DFT results

## beta-Ge3N4 (space group P6_3/m), +1% uniaxial strain along [0001]
HSE06@PBE results
calculated minimum direct energy gap: 3.257 eV

## HfZrTi2O8 (space group Cmm2), +1% uniaxial strain along [100], other dimensions held
HSE06 results
calculated minimum direct energy gap: 4.008 eV

## SrTiO3 (space group R3m)
HSE06 results
calculated minimum direct energy gap: 3.694 eV
measured: SrTiO3 (cubic perovskite): smallest direct gap 3.75 eV (Γ-Γ)

## MgZnO2 (space group P3m1), +1% biaxial strain in the (0001) plane
PBE results
calculated minimum direct energy gap: 1.564 eV
measured: MgZnO2 (alloy, P63mc): band gap 4.5 eV (film)

## Mg2ZrGeO6 (space group R3)
GW (G0W0 from PBEsol) results
calculated minimum direct energy gap: 5.816 eV

## Cd5MgS6 (space group Cm)
PBE results
calculated minimum direct energy gap: 1.362 eV

## Sr2PbZrO6 (space group P4/mmm)
HSE06@PBE results
calculated minimum direct energy gap: 2.794 eV

## Sc3Si6N11 (space group P4bm), on the lattice of Y3Si6N11
r²SCANh results
calculated minimum direct energy gap: 3.718 eV

## SrPbTi2O6 (space group P4/mmm)
HSE06 results
calculated minimum direct energy gap: 3.399 eV

## InGaAlSb3 (space group Cm)
HSE06@PBE results
calculated minimum direct energy gap: 0.853 eV

## MoSTe (space group R3m), -3% biaxial strain in the (0001) plane
PBE0 results
calculated minimum direct energy gap: 2.276 eV

## MgZn2O3 (space group Cmc2_1), Cmc21 order with 33% unlike pairs
PBE0@PBE results
calculated minimum direct energy gap: 3.831 eV
measured: MgZn2O3 (alloy, P63mc): band gap 3.99 eV (film, optical transmission)

## InAlO3 (space group P6_3/mmc), at 3 GPa
GW (G0W0 from PBEsol) results
calculated minimum direct energy gap: 4.599 eV

## Ge3SnO8 (space group C2/m)
mBJ results
calculated minimum direct energy gap: 3.164 eV

## AsSb3Se3Te3 (space group R3m)
PBE+D3(BJ) results
remark: doubtful: the gap is so narrow that the bands may be crossed or inverted
calculated minimum direct energy gap: 0.170 eV

## KClF4 (space group I4/mcm), on the lattice of KBrF4
HSE06@PBE results
calculated minimum direct energy gap: 5.493 eV